Computed values

tetragonal Hg₉Zn₁₁Se₁₆S₄ (I-4, #82) by DD-r2SCANH with spin-orbit coupling -> theoretical band gap 1.28 eV
tetragonal In₂Sn₇Te₁₀ (102) (P4/mmm, #123) by r2SCAN+rVV10 -> surface energy 0.36 J/m²
trigonal Hf₃Tl₂GaB₃ (P321, #150) by PBEsol -> shear modulus 62 GPa, Young's modulus 159 GPa
NaLiNb2Te4 (Pnnm), (010) surface by r2SCAN+rVV10 -> surface energy 0.54 J/m²
Ru2VIn (Fm-3m) by r2SCAN+rVV10 -> shear modulus 105 GPa, Young's modulus 275 GPa
triclinic SnV₂Br₆ (P-1, #2) by r2SCAN+rVV10 -> energy of formation -1.05 eV per atom
rhombohedral HfTa₂C₂ (0001) (R-3m, #166) by r2SCAN -> work function 5.02 eV
triclinic Sc₄Ta₂C₅ (P1, #1), dilute O solute by r2SCAN -> heat of solution of O on C's site -6.44 eV, heat of solution of O on C's site at saturation 0.31 eV, change of volume by one atom of O on C's site -3.4 Å³
ThIr2 (Fd-3m) by r2SCAN -> root-mean-square Fermi velocity 3.43 10⁵ m/s, plasma frequency along a 4.17 eV, plasma frequency along b 4.17 eV, plasma frequency along c 4.17 eV
hexagonal BaAlSi (P6₃/mmc, #194) by r2SCAN -> volume 27.8 Å³ per atom
MgNi2O4 (Pmma) by r2SCAN+U -> energy of formation -1.59 eV per atom
cubic cadmium thioindate by r2SCAN+rVV10 -> bulk modulus 77 GPa [experiment: bulk modulus 78 GPa (powder, high-pressure X-ray diffraction)]
HgCd35Te24Se12 (P-4m2) by r2SCAN+rVV10 -> energy of formation -0.54 eV per atom
rhombohedral LiTa(BO₃)₂ (R-3, #148), neutral vacant O site, O-rich by r2SCAN -> defect formation energy 6.35 eV
trigonal Hf₂Zr₂Pb₂C₃ (0001) (P-3m1, #164), slab: large by the study of adsorption in BEEF-vdW (on RPBE's structures) -> spread of the adsorption energy of O over BEEF-vdW's ensemble 0.26 eV
trigonal LiSr₇Ir₁₆O₄₈ (P31m, #157) by r2SCAN -> net moment 0.15 μB per atom
rhombohedral Co₄Si₃B (11-20) (R3, #146), slab: large by learned potential, on a structure that it relaxed and DFT didn't -> adsorption energy of H2O by a learned potential, on a structure that it relaxed and DFT didn't -0.40 eV, adsorption energy of NH3 by a learned potential, on a structure that it relaxed and DFT didn't -0.92 eV, adsorption energy of H2O less that of NH3 by a learned potential, on a structure that it relaxed and DFT didn't 0.52 eV
chalcopyrite BeSnAs₂ by HSE06 -> theoretical least direct gap 1.55 eV, theoretical band gap with spin-orbit coupling 1.21 eV
tetragonal NiZn₁₀Si₉P₂₀ (I-4, #82) by r2SCAN -> net moment 0.05 μB per atom
monoclinic Y₂V₂Si₃O₁₂ (C2/c, #15) by r2SCAN+U+rVV10 -> volume 12.3 Å³ per atom
TaGaAl2 (I4/mmm), (101) surface by r2SCAN -> surface energy 1.87 J/m²
orthorhombic Cu₃Al₂Te₅ (Cmc2₁, #36) by r2SCAN -> bulk modulus 56 GPa
tetragonal Tm₂CuAl (102) (P4/mmm, #123) by r2SCAN -> work function 3.55 eV
tetragonal Cu₃ZnGa₂Si₅AsP₁₂ (I-4, #82) by r2SCAN -> volume 18.5 Å³ per atom